First-principles data

Q: What does DFT-PBEsol give for monoclinic Br2CaH4S2 [#12]?
A: The volume is 20.8 Å³ per atom.

Task: estimate the r2SCAN-L result for hexagonal AlAuTa [#194].
Answer: volume 16.7 Å³ per atom

Task: estimate the rVV10 result for trigonal HfS2Te2Zr [#164] (+1.5% biaxial strain in the (0001) plane).
Answer: volume 27.4 Å³ per atom

Task: estimate the r2SCAN+D3(BJ) result for triclinic ClH2Se [#1] (at 4 GPa).
Answer: volume 15.2 Å³ per atom

Task: estimate the DFT-PBEsol result for tetragonal CdMg2Se4Zn [#115].
Answer: volume 25.6 Å³ per atom

Q: What does optPBE-vdW give for trigonal S6SeSn4Te [#156]?
A: The volume is 26.1 Å³ per atom.

Task: estimate the PET-OMat-S (machine-learned potential) result for orthorhombic Al4Co5La2Pt [#65].
Answer: volume 16.1 Å³ per atom

Q: What does DFT-r2SCAN give for tetragonal BeSe2Zn [#122]?
A: The volume is 19.8 Å³ per atom.

Task: estimate the r2SCAN+rVV10 result for tetragonal CuTa2 [#140].
Answer: volume 15.7 Å³ per atom

Task: estimate the WC result for trigonal BaGeSiSrZn2 [#156].
Answer: volume 24.7 Å³ per atom

Q: What does MS-B86bl give for tetragonal MgO3Zn2 [#139] (+1.6% biaxial strain in the (001) plane)?
A: The volume is 10.1 Å³ per atom.

Task: estimate the DFT-r2SCAN result for monoclinic AgTe2Y [#10].
Answer: volume 31.6 Å³ per atom

Task: estimate the DFT-r2SCAN result for rhombohedral AgRhTe2 [#166].
Answer: volume 27.4 Å³ per atom

Q: What does DFT-PBEsol give for YSc3In2N6 [P3m1]?
A: The volume is 12.1 Å³ per atom.

Q: What does SevenNet-l3i5 (machine-learned potential) give for ilmenite-type NaNbO3 (+2% biaxial strain in the (0001) plane)?
A: The volume is 13.8 Å³ per atom.
When unstrained NaNbO3 (R-3) is measured, the volume is 12.83 Å³/atom (diffraction).

Task: estimate the LDA+U result for lithium niobate-type MgO3Ti (+2% biaxial strain in the (10-10) plane).
Answer: volume 10.2 Å³ per atom
In experiments on unstrained MgO3Ti (R-3), the volume is 10.25 Å³/atom (diffraction).

Q: What does DFT-r2SCAN give for tetragonal NiRh5 [#123]?
A: The volume is 13.2 Å³ per atom.

Q: What does PET-OMAD-S+D3(BJ) (machine-learned potential) give for TeO2 [C2] (-3% biaxial strain in the (100) plane) (remark: doubtful: it relaxed to a cell whose proportions differ from the given one's by over 8%)?
A: The volume is 13.7 Å³ per atom.
As measured, unstrained TeO2 (P41212) has a volume of 14.70 Å³/atom (diffraction).

Task: estimate the DFT-r2SCAN result for CdTl4P4S [R3m] (at 1.5 GPa).
Answer: volume 26.6 Å³ per atom

Q: What does DFT-PBEsol give for orthorhombic Ge4S3Se2Sn [#44]?
A: The volume is 21.4 Å³ per atom.

Task: estimate the r2SCAN+D3(BJ) result for TiHfS2Se2 [P-3m1] (at 6 GPa).
Answer: volume 19.7 Å³ per atom

Task: estimate the r2SCAN+D3(BJ) result for rhombohedral CaMgO2 [#166] (-2.4% biaxial strain in the (0001) plane).
Answer: volume 10.9 Å³ per atom

Q: What does PET-OMAD-S (machine-learned potential) give for monoclinic AuBaO2 [#12]?
A: The volume is 17.6 Å³ per atom.

Task: estimate the AM05 result for Ba2H3Br [P-3m1].
Answer: volume 21.3 Å³ per atom
Measurements on Ba2H3Br (P-3m1) find a volume of 21.56 Å³/atom (diffraction).

Q: What does HSE12s give for rhombohedral Cd3HgSe4 [#160]?
A: The volume is 29.0 Å³ per atom.

Q: What does r2SCAN+SOC give for Ba2Zn3 [R-3m]?
A: The volume is 33.4 Å³ per atom.

Task: estimate the HSE06+D3(BJ) result for In3N2 [C2/m].
Answer: volume 14.6 Å³ per atom

Q: What does DFT-HSE06 give for rock-salt FK?
A: The volume is 19.4 Å³ per atom.
In the lab, FK (Fm-3m) shows a volume of 19.11 Å³/atom (diffraction).

Q: What does DFT-PBEsol give for AlB4N5 [Imm2] (+1% biaxial strain in the (001) plane)?
A: The volume is 6.8 Å³ per atom.

Task: estimate the PET-OMAD-S (machine-learned potential) result for tetragonal BIn3P4 [#115].
Answer: volume 21.3 Å³ per atom

Task: estimate the PET-OMat-S (machine-learned potential) result for Mg2SSe [P-4m2].
Answer: volume 25.0 Å³ per atom

Q: What does DFT-PBEsol give for Co4Ga3Ge [P4/mmm] (+0.5% uniaxial strain along [110])?
A: The volume is 11.6 Å³ per atom.